HgCdO2 (R-3m), (01-12) surface by DFT-r2SCAN -> surface energy 0.42 J/m²
rhombohedral NaYO₂ (R3̄m) by r²SCAN+U ΔSCF, scaled to measurement -> est. first 4f-to-5d transition energy of Ce(III) in absorption 2.68 eV
tetragonal Rb₄SCl₂ (I4₁/amd) by DFT-r2SCAN -> optical dielectric constant calculated with r2SCAN 2.60
monoclinic Rb₂ZrSe₃ (C2/c) by r²SCAN+rVV10 -> bulk elastic modulus 23 GPa
(011̄)-oriented triclinic Mg₁₅ZnGa₈P₈N₃₂ surface (P1) by DFT-r2SCAN -> surface energy 1.48 J/m²
HgFe2O4 (Fd-3m) by r²SCAN+U+rVV10 -> shear modulus G 42 GPa, elastic modulus 116 GPa
(0001)-oriented hexagonal Sc₅Sb₃S surface (P6₃/mcm) by DFT-r2SCAN -> surface energy 0.96 J/m²
tetragonal BaAuAl₂Ge (I4mm) by DFT-r2SCAN -> calculated bandgap energy 0.00 eV
monoclinic BaVWO₆ (C2/c) by r²SCAN+U -> atomic volume 14.7 Å³/atom
(203̄)-oriented monoclinic MoGeAs surface (C2/m) by DFT-r2SCAN -> surface energy 1.37 J/m²
tetragonal Cs₃ZnBr₅ (I4/mcm) by DFT-HSE06 -> calculated Eg^dir 5.08 eV, calculated band-gap energy (incl. SOC) 4.91 eV
cubic BaW₃₁ (Fm3̄m) by DFT-r2SCAN -> bulk elastic modulus 291 GPa
rhombohedral ErOF by RPA on RPBE's orbitals, for r²SCAN's lowest face -> RPA surface energy 0.56 J/m²
(331)-oriented fcc Pd surface by r²SCAN+rVV10 -> surface energy 2.14 J/m² [experimental value: Pd (fcc, Fm-3m): mean surface energy = 2.1 J/m²]
orthorhombic LuVO₄ (Cmcm) by DFT-r2SCAN -> atomic volume 14.3 Å³/atom [experimental value: LuVO4 (I41/amd): volume = 12.80 Å³/atom (298 K, diffraction)]
(010)-oriented triclinic Sr₂La₂MgTi₃O₁₂ surface (P1) by DFT-r2SCAN -> surface energy 1.31 J/m²
cubic HgTe (F4̄3m) by DFT-r2SCAN -> atomic volume 35.5 Å³/atom [experimental value: volume = 33.50 Å³/atom (diffraction)]
(43̄1̄1)-oriented rhombohedral Zr₃Pd₄ surface (R3̄) by r²SCAN+rVV10 -> electron work function 3.96 eV
orthorhombic TlSc₄S₆ (Cmcm) by r²SCAN+rVV10 -> bulk elastic modulus 69 GPa
orthorhombic Ba₂Pd₃In₅ (Ibam), interstitial Zn (Znᵢ) by DFT-r2SCAN -> insertion voltage for a single Zn atom -0.28 V, volume change on inserting one Zn atom 15.3 Å³, Δμ_tot of the cell upon incorporation of a single Zn atom 0.00 Bohr magnetons
(101)-oriented orthorhombic PrRu₂B surface (Pnma) by RPBE (remark: on (101), with the saddle 0.21 eV below the gas) -> Ea(N₂(g) dissociative adsorption, RPBE) 0.00 eV
(111)-oriented double perovskite Ba₂NiWO₆ surface by r²SCAN+U (remark: with the H2O and NH3 split) -> cation-site adsorption energy of H₂O relative to that of NH₃ -0.80 eV
NaCd2InTe4 (I-42m) by r²SCAN+rVV10 -> ΔHf -0.60 eV atom⁻¹
rhombohedral Y₄HfN₄ (R3̄m) by DFT-r2SCAN (remark: with spin-orbit coupling) -> decomposition energy ΔEd (compound minus competing phases) 61 meV per atom